* Ta2O5 (I4/mmm), at 10 GPa: HSE06@PBE computed smallest direct gap 3.680 eV; vs experiment: Ta2O5 (Amm2) at ambient pressure: band gap = 4.0 eV (powder, diffuse reflectance)
* rock-salt lithium chloride (Fm-3m): PBE+D3 computed smallest direct gap 6.490 eV; vs experiment: optical gap = 8.6 eV (lowest absorption peak)
* ordered GeS1.5Se0.5 (P3m1), on the lattice of Sn2S3Se: PBE+D3(BJ) (remark: doubtful: the gap is so narrow that the bands may be crossed or inverted) computed smallest direct gap 0.157 eV
* In3AlP4 (R3m): HSE06 computed smallest direct gap 1.921 eV; vs experiment: In3AlP4 (alloy, P63mc): band gap = 2.05 eV (nanostructure, 300 K, cathodoluminescence)
* Cd2AsI (P3m1): PBEsol0 computed smallest direct gap 0.982 eV
* marcasite FeTe2 (Pnnm), -3% uniaxial strain along [010]: r2SCAN computed smallest direct gap 0.848 eV
* Zn2SeS (P-4m2), +2% biaxial strain in the (001) plane, other dimensions held: HSE06 computed smallest direct gap 2.344 eV
* MgHgS2 (R3m): GW (G₀W₀@PBEsol) computed smallest direct gap 1.559 eV